MACE-MPA-0 (machine-learned potential) run on Na2CrSnI6 in R3 finished: V/N = 37.7 A^3/atom
r2SCAN meta-GGA run on tetragonal YInGa2N4 in I-4, tetragonal finished: lowest zone-center optical phonon frequency (negative if imaginary) = 154.3 cm⁻¹, orientationally averaged electronic relative permittivity εr,∞ = 6.360, static refractive index n(0) averaged over directions = 2.522
DFT (PBEsol) run on kesterite copper zinc tin sulphide, -3% uniaxial strain along [001] (remark: without LO-TO splitting) finished: highest optical phonon frequency at Γ = 340 cm⁻¹ [measured: unstrained Cu2ZnSnS4 (I-4): highest zone-centre phonon 352 cm⁻¹ (single crystal, polarised Raman scattering)]
HSE06 hybrid DFT run on monoclinic ordered Cs2Mo0.5W0.5O2S2 in C2, monoclinic finished: enthalpy of formation = -1.64 eV/atom
r2SCAN meta-GGA run on orthorhombic HfTaPt4 in Pmmm, orthorhombic finished: enthalpy of formation = -0.97 eV/atom
DFT (PBEsol) run on orthorhombic Mo2PtRh in Cmmm, orthorhombic finished: V/N = 14.6 A^3/atom
DFT (PBEsol) run on KGaSi in P63/mmc finished: calculated minimum direct energy gap = 0.671 eV
r2SCAN meta-GGA run on pyrite-type platinum diphosphide in Pa-3, cubic finished: lowest zone-center optical phonon frequency (negative if imaginary) = 129.1 cm⁻¹, average lattice thermal conductivity at 300 K = 63.86 W m-1 K-1, κl,avg (300 K, no isotope scattering) = 66.80 W m-1 K-1 [measured: thermal conductivity 0.26 W/(cm K) (polycrystal, 300 K, hot-pressed sample)]
r2SCAN meta-GGA run on orthorhombic ordered Sn0.25Si0.75O2 in Pmmm, orthorhombic finished: lowest zone-center optical phonon frequency (negative if imaginary) = 150.8 cm⁻¹, average lattice thermal conductivity at 300 K = 19.11 W m-1 K-1, κl,avg (300 K, no isotope scattering) = 19.62 W m-1 K-1
SevenNet-l3i5 (machine-learned potential) run on monoclinic Al4N2PSb in Cm, monoclinic finished: V/N = 15.4 A^3/atom
r2SCAN meta-GGA run on tetragonal Sr2HgMoO6 in I4/m, tetragonal finished: V/N = 14.0 A^3/atom
DFT-LDA run on 1T-platinum disulphide, +2.25% shear strain between [1-100] and [0001] (remark: doubtful: it relaxed to a cell whose proportions differ from the given one's by over 8%; without LO-TO splitting) finished: highest optical phonon frequency at Γ = 338 cm⁻¹ [measured: PtS2 (P-3m1): highest zone-centre phonon 343 cm⁻¹ (film, Raman)]